{"compound": "SnGeSeTe", "space_group": "Pm", "system": "at 1 GPa", "method": "HSE06@PBE", "computed minimum direct energy gap [eV]": 0.900}
{"compound": "Ag2ZnHgAs2S6", "space_group": "P1", "method": "HSE06@PBE", "computed minimum direct energy gap [eV]": 2.555}
{"compound": "cubic CdRh2O4", "space_group": "Fd-3m, #227", "method": "r2SCAN", "computed minimum direct energy gap [eV]": 1.236}
{"compound": "monoclinic ordered NaPTe1.5S1.5", "space_group": "Cm, #8", "method": "PBE", "computed minimum direct energy gap [eV]": 1.184}
{"compound": "SnC", "space_group": "P3m1", "method": "HSE06@PBE", "computed minimum direct energy gap [eV]": 1.396}
{"compound": "monoclinic ordered In0.5Ga0.5N", "space_group": "Cm, #8", "method": "PBE+D3(BJ)", "computed minimum direct energy gap [eV]": 0.430, "observed": "In0.5Ga0.5N (alloy, wurtzite, P63mc): band gap 1.75 eV (film, 295 K, optical absorption)"}
{"compound": "triclinic Bi3PO7", "space_group": "P-1, #2", "method": "HSE06@PBE", "computed minimum direct energy gap [eV]": 3.486}
{"compound": "layered perovskite Sr2Nb2O7", "space_group": "Cmc21, #36", "method": "PBEsol", "computed minimum direct energy gap [eV]": 2.767, "observed": "band gap 3.9 eV (layered perovskite)"}
{"compound": "rhombohedral CsGeBr3", "method": "PBEsol", "computed minimum direct energy gap [eV]": 0.466}
{"compound": "zinc-blende AlAs", "space_group": "F-43m, #216", "system": "ε_biax = +1% in the (001) plane", "method": "PBE", "computed minimum direct energy gap [eV]": 1.621, "observed": "unstrained AlAs (zincblende, F-43m): smallest direct gap 3.14 eV (300 K, transmission)"}
{"compound": "cubic ordered Ca0.5Sr0.5Ti0.5Zr0.5O3", "space_group": "F-43m, #216", "method": "HSE06", "computed minimum direct energy gap [eV]": 3.995}
{"compound": "trigonal AlYO3", "space_group": "P3m1, #156", "method": "LDA", "computed minimum direct energy gap [eV]": 3.264}
{"compound": "trigonal SnPtS4", "space_group": "P3m1, #156", "system": "ε_biax = +1.6% in the (0001) plane", "method": "GW (G0W0 from LDA)", "computed minimum direct energy gap [eV]": 1.976}
{"compound": "hexagonal K2CO3", "system": "+3% [0001] uniaxial strain, lateral dimensions fixed", "method": "HSE06@PBE", "computed minimum direct energy gap [eV]": 4.929}
{"compound": "tetragonal Zr3GeO8", "space_group": "I-42m, #121", "system": "ε_biax = +0.8% in the (001) plane", "method": "HSE06@PBE", "computed minimum direct energy gap [eV]": 6.149}
{"compound": "MoSSe", "space_group": "P3m1", "method": "HSE06@PBE", "computed minimum direct energy gap [eV]": 1.188}
{"compound": "SrHfO3", "space_group": "P4mm", "method": "HSE06", "computed minimum direct energy gap [eV]": 5.835, "observed": "SrHfO3 (Pnma): band gap 6.1 eV (film, spectroscopic ellipsometry)"}
{"compound": "ScInN2", "space_group": "R-3m", "system": "-3% uniaxial strain along [0001]", "method": "optB88-vdW", "computed minimum direct energy gap [eV]": 2.256}
{"compound": "Ge2Si5", "space_group": "Cm", "method": "HSE06", "computed minimum direct energy gap [eV]": 1.287}
{"compound": "tetragonal CsGeI3", "space_group": "P4/mbm, #127", "method": "LDA", "remark": "doubtful: differences from other cells or methods may come from unequal k-meshes, smearings or other settings", "computed minimum direct energy gap [eV]": 0.526, "observed": "CsGeI3 (R3m): band gap 1.63 eV"}
{"compound": "CsAgF2", "space_group": "R-3m", "method": "PBE", "computed minimum direct energy gap [eV]": 2.022}
{"compound": "rutile (TiO2)", "system": "+2% [100] uniaxial strain, lateral dimensions fixed", "method": "GFN1-xTB (tight binding)", "computed minimum direct energy gap [eV]": 1.480, "observed": "unstrained TiO2 (rutile, P42/mnm): smallest direct gap 3.2 eV"}
{"compound": "tetragonal LaPbAlTiO6", "space_group": "P42/mmc, #131", "system": "ε_biax = -3% in the (001) plane", "method": "LDA", "computed minimum direct energy gap [eV]": 2.187}
{"compound": "β-Li3VO4", "method": "HSE06", "computed minimum direct energy gap [eV]": 5.719, "observed": "optical gap 3.87 eV (single crystal, UV-visible transmission edge)"}
{"compound": "rhombohedral ZrGeSi4N8", "space_group": "R3m, #160", "system": "ε_biax = +2% in the (11-20) plane", "method": "HSE06@PBE", "computed minimum direct energy gap [eV]": 2.407}
{"compound": "α-BiFeO3", "method": "HSE06", "computed minimum direct energy gap [eV]": 3.181, "largest on-site spin moment [Bohr magnetons]": 4.111, "observed": "ordered moment 3.8 μB (for Fe, approximate)"}
{"compound": "Y3Si6N11", "space_group": "P4bm", "system": "at 1.5 GPa", "method": "HSE06@PBE", "computed minimum direct energy gap [eV]": 4.477}
{"compound": "FeAs2", "space_group": "Pnnm", "method": "GLLB-SC", "computed minimum direct energy gap [eV]": 0.981}
{"compound": "zinc-blende ZnS", "space_group": "F-43m", "method": "GW (G0W0 from PBE)", "computed minimum direct energy gap [eV]": 3.257, "observed": "band gap 3.8 eV (zincblende, direct)"}
{"compound": "ZnV2O6", "space_group": "C2/m", "system": "+2.4% biaxial strain in the (100) plane", "method": "LDA", "remark": "doubtful: this method may have relaxed the cell to another structure than the given one", "computed minimum direct energy gap [eV]": 2.308}
{"compound": "orthorhombic Sr2TiSnO6", "space_group": "Pmm2, #25", "method": "PBE", "computed minimum direct energy gap [eV]": 2.977}
{"compound": "3R-WS2", "space_group": "R3m", "method": "HSE06@PBE", "computed minimum direct energy gap [eV]": 2.405, "observed": "smallest direct gap 2.06 eV (3R, 77 K, A exciton transition energy, exciton binding not added)"}